At the DFT (r2SCAN) level, Sn2O3 [P21/c] (-2.25% biaxial strain in the (001) plane, other dimensions held) shows an energy relative to the unstrained structure of 12.57 meV atom⁻¹ and a mean biaxial stress (tension positive) of -6.701 GPa.
According to DFT (PBEsol), cubic TaWNbRu [F4̄3m, #216] (remark: doubtful) has an average electron speed at the Fermi level of 3.087 10⁵ m/s.
At the vdW-DF-cx level, rhombohedral K₄ZnSb₂ [R3̄m, #166] ((101̄0) biaxial strain, ε = -1%) shows a mean atomic volume of 41 Å3/atom.
According to AM05, trigonal HfTiSn₂C₄ [P3m1, #156] has an E_f of 0.4 eV atom⁻¹.
According to hybrid DFT (HSE06), RhPt2Al3 [P4/mmm] has a DOS within ~0.4 eV of EF of 0.286 states/eV per atom.
At the vdW-DF level, RhCu [P4mm] shows an E_f of 0.1 eV atom⁻¹.
At the DFT (r2SCAN) level, monoclinic TiTaWMo [Pm, #6] shows a calculated VBM–CBM gap of 0.0 eV.
According to DFT (PBEsol), orthorhombic CaZn₄Se₄Te [Imm2, #44] ([100]–[010] shear strain: +4.5%) has a calculated minimum direct band gap of 0.986 eV.
At the DFT (PBEsol) level, Mo5As2P3 [P-6m2] shows a bulk modulus B of 223 GPa.
At the DFT (PBEsol) level, hexagonal Rb₂CdZnP₂ [P6̄m2, #187] shows a lowest Γ-point phonon frequency excluding acoustic modes (imaginary reported as negative) of 49.36 cm⁻¹, a κl,avg (300 K) of 1.060 W/mK, a phonon thermal conductivity perpendicular to the c-axis at room temperature of 1.344 W/mK, a κL,c(300 K) of 0.493 W/mK and a mean phonon thermal conductivity κph at room temperature, excluding phonon-isotope scattering of 1.066 W/mK.
According to DFT (PBEsol), orthorhombic SrCaIr₂Fe₂Si₄ [C222, #21] (remark: without LO-TO splitting) has a top zone-centre optical mode of 447 cm⁻¹.
According to DFT (PBEsol), tetragonal Rb₂TeO₄ [I4/mmm, #139] has a mean atomic volume of 16 Å3/atom.
At the SCAN level, tetragonal VNi₂Zn [P4/mmm, #123] shows a DOS within ~0.2 eV of EF of 0.601 states/eV per atom and an average electron speed at the Fermi level of 3.964 10⁵ m/s.
At the optB86b-vdW level, CaLiLuIn [F-43m] shows a bulk modulus B of 42 GPa.
At the PET-OMAD-S (machine-learned potential) level, cubic VZn₃ [Pm3̄m, #221] shows a mean atomic volume of 13 Å3/atom. When it is measured, the volume is 14.24 Å³/atom (diffraction).
According to DFT (PBEsol), tetragonal CaIr₂As₂ [I4/mmm, #139] has a calculated VBM–CBM gap of 0.0 eV.